Simulation summary

r2SCAN+rVV10 predicts that NaAgPuBr6 (P-31c) has an E$_{form}$ of -1.37 eV/atom.
r2SCAN predicts that GdMoC$_{2}$ (#62) has an E$_{form}$ of -0.30 eV/atom.
r2SCAN+rVV10 predicts that Li3Ce3USe8 (R-3m, No. 166) has an E$_{form}$ of -1.81 eV/atom.
r2SCAN predicts that antiperovskite Tb$_{3}$AlC has an E$_{form}$ of -0.50 eV/atom.
r2SCAN+rVV10 gives K$_{3}$LaTh$_{2}$Te$_{6}$ (#12) an E$_{form}$ of -1.50 eV/atom.
r2SCAN gives Rh2CuGa (P4/mmm) an E$_{form}$ of -0.39 eV/atom.
r2SCAN+rVV10 predicts that SrCaCuTe3 (Cmcm) has an E$_{form}$ of -1.25 eV/atom.
r2SCAN+U predicts that CoPdP$_{2}$O$_{7}$ (#5) has an E$_{form}$ of -1.89 eV/atom.
r2SCAN predicts that B2 YRh has an E$_{form}$ of -0.87 eV/atom. When it is measured, the formation enthalpy is -152 kJ/mol.
r2SCAN+rVV10 predicts that CsLaSnSe$_{3}$ (#11) has an E$_{form}$ of -1.53 eV/atom.
r2SCAN+rVV10 gives Cs$_{6}$PoCl$_{4}$ (#63) an E$_{form}$ of -1.96 eV/atom.
r2SCAN+rVV10 predicts that Ba$_{2}$CuUS$_{5}$ (#36) has an E$_{form}$ of -1.82 eV/atom.
r2SCAN+U+rVV10 gives K$_{2}$Cu$_{2}$Cl$_{5}$ (#46) an E$_{form}$ of -1.41 eV/atom.
r2SCAN gives FePSe (#31) an E$_{form}$ of -0.31 eV/atom.
r2SCAN+rVV10 predicts that Y5GaTe4 (I4/m) has an E$_{form}$ of -1.46 eV/atom.
r2SCAN gives MnRu3Si2 (P4/mmm) an E$_{form}$ of -0.54 eV/atom.